First-principles data

revPBE gives α-Sn (Fd-3m) an elastic constant C33 of 52.2 GPa, an elastic constant C44 of 25.5 GPa and an elastic constant C66 of 25.5 GPa. Experimentally, Sn (Fd-3m) has a C44 of 36.2 GPa (gray tin).
revPBE+D3 gives cubic calcium hexaboride (Pm-3m) an elastic constant C33 of 456 GPa, an elastic constant C44 of 41.5 GPa and an elastic constant C66 of 41.5 GPa.
HSEsol predicts that YIG (YIG) has an elastic constant C33 of 287 GPa, an elastic constant C44 of 80.2 GPa and an elastic constant C66 of 80.2 GPa. Experiment gives Y3Fe5O12 (Ia-3d) a C44 of 76.4 GPa (garnet, single crystal, 300 K).
rVV10 predicts that tetragonal lutetium nickel borocarbide (I4/mmm) has an elastic constant C33 of 301 GPa, an elastic constant C44 of 53.9 GPa and an elastic constant C66 of 135 GPa. In experiments on it, the C33 is 306.8 GPa (77 K, ultrasonic phase method), the C44 is 59.7 GPa (77 K, ultrasonic phase method) and the C66 is 157.1 GPa (77 K, ultrasonic phase method).
AM05 gives cubic Laves phase NbCr2 an elastic constant C33 of 329 GPa, an elastic constant C44 of 73.5 GPa and an elastic constant C66 of 73.5 GPa.
revPBE predicts that tetragonal CeCu2Si2 (I4/mmm) has an elastic constant C33 of 179 GPa, an elastic constant C44 of 89.0 GPa and an elastic constant C66 of 63.3 GPa.
BEEF-vdW predicts that cubic perovskite thallium manganese chloride has an elastic constant C33 of 47.9 GPa, an elastic constant C44 of 14.8 GPa and an elastic constant C66 of 14.8 GPa.
r2SCAN+rVV10 predicts that hcp Re (P63/mmc) has an elastic constant C33 of 728 GPa, an elastic constant C44 of 161 GPa and an elastic constant C66 of 182 GPa. Experimentally, it has a C33 of 683.5 GPa (hexagonal, single crystal, 298 K), a C44 of 162.5 GPa (single crystal, 300 K) and a C66 of 171.4 GPa (hexagonal, single crystal, 298 K).
HSE06+D3 gives C49 zirconium disilicide (remark: perhaps far from converged in the k-mesh) an elastic constant C33 of 340 GPa, an elastic constant C44 of 135 GPa and an elastic constant C66 of 139 GPa.
HSE06+D3 predicts that Mn3Sn (P63/mmc) (remark: D3 may have made this false; near a switch in D3) has an elastic constant C33 of 132 GPa, an elastic constant C44 of 45.1 GPa and an elastic constant C66 of 45.9 GPa. As measured, Mn3Sn (P63/mmc) has a C33 of 165.3 GPa (hexagonal kagome, antiferromagnetic, single crystal, 300 K, resonant ultrasound spectroscopy), a C44 of 52 GPa (hexagonal kagome, antiferromagnetic, single crystal, 300 K, resonant ultrasound spectroscopy) and a C66 of 50.8 GPa (hexagonal kagome, antiferromagnetic, single crystal, 300 K, resonant ultrasound spectroscopy).
PBE+D3 gives B20 iron monosilicide an elastic constant C33 of 427 GPa, an elastic constant C44 of 168 GPa and an elastic constant C66 of 168 GPa. Experimentally, it has a C44 of 125.2 GPa (single crystal, 300 K).
LAK predicts that rock-salt SnTe (Fm-3m) has an elastic constant C33 of 96.5 GPa, an elastic constant C44 of 17.4 GPa and an elastic constant C66 of 17.4 GPa. Measurements on it find a C44 of 9.69 GPa (298 K).
r2SCAN+rVV10 gives silver an elastic constant C33 of 136 GPa, an elastic constant C44 of 50.0 GPa and an elastic constant C66 of 50.0 GPa. Measurements on it find a C44 of 45.5 GPa (fcc, single crystal).
optB86b-vdW gives B2 CoAl (Pm-3m) an elastic constant C33 of 314 GPa, an elastic constant C44 of 145 GPa and an elastic constant C66 of 145 GPa.
revTPSS predicts that Ti3AlC2 (P63/mmc) has an elastic constant C33 of 310 GPa, an elastic constant C44 of 129 GPa and an elastic constant C66 of 146 GPa.
r2SCANh gives α-WB (I41/amd) an elastic constant C33 of 641 GPa, an elastic constant C44 of 252 GPa and an elastic constant C66 of 282 GPa.
revPBE+D3 predicts that 211 MAX phase Ta2AlC has an elastic constant C33 of 363 GPa, an elastic constant C44 of 174 GPa and an elastic constant C66 of 119 GPa.
DFT-LDA gives hcp osmium an elastic constant C33 of 919 GPa, an elastic constant C44 of 282 GPa and an elastic constant C66 of 283 GPa. In experiments on it, the C33 is 819.9 GPa (single crystal, 300 K), the C44 is 270 GPa (single crystal) and the C66 is 268 GPa (single crystal).
DFT (PBEsol) predicts that wurtzite ZnO (P63mc) has an elastic constant C33 of 216 GPa, an elastic constant C44 of 36.2 GPa and an elastic constant C66 of 39.9 GPa. In the lab, it shows a C33 of 210.9 GPa (single crystal, 300 K), a C44 of 42.5 GPa (hexagonal, single crystal, 293 K) and a C66 of 44 GPa (hexagonal, single crystal).
BEEF-vdW gives B1 silver chloride an elastic constant C33 of 46.5 GPa, an elastic constant C44 of 6.3 GPa and an elastic constant C66 of 6.3 GPa. As measured, it has a C44 of 6.2 GPa (295 K).
r2SCAN+D4 predicts that rock-salt LiBr (Fm-3m) has an elastic constant C33 of 50.9 GPa, an elastic constant C44 of 21.8 GPa and an elastic constant C66 of 21.8 GPa. In experiments on it, the C44 is 19.1 GPa (rock salt, single crystal).
PBE+D3 predicts that niobium iron antimonide half-Heusler has an elastic constant C33 of 339 GPa, an elastic constant C44 of 72.2 GPa and an elastic constant C66 of 72.2 GPa.
LAK gives rocksalt sodium bromide (Fm-3m) an elastic constant C33 of 51.7 GPa, an elastic constant C44 of 12.5 GPa and an elastic constant C66 of 12.5 GPa. In experiments on it, the C44 is 10.7 GPa (4.2 K).
PBE+D3 predicts that cubic SrF2 (Fm-3m) has an elastic constant C33 of 119 GPa, an elastic constant C44 of 29.2 GPa and an elastic constant C66 of 29.2 GPa. When it is measured, the C44 is 31.28 GPa (fluorite, single crystal, 300 K, ultrasonic).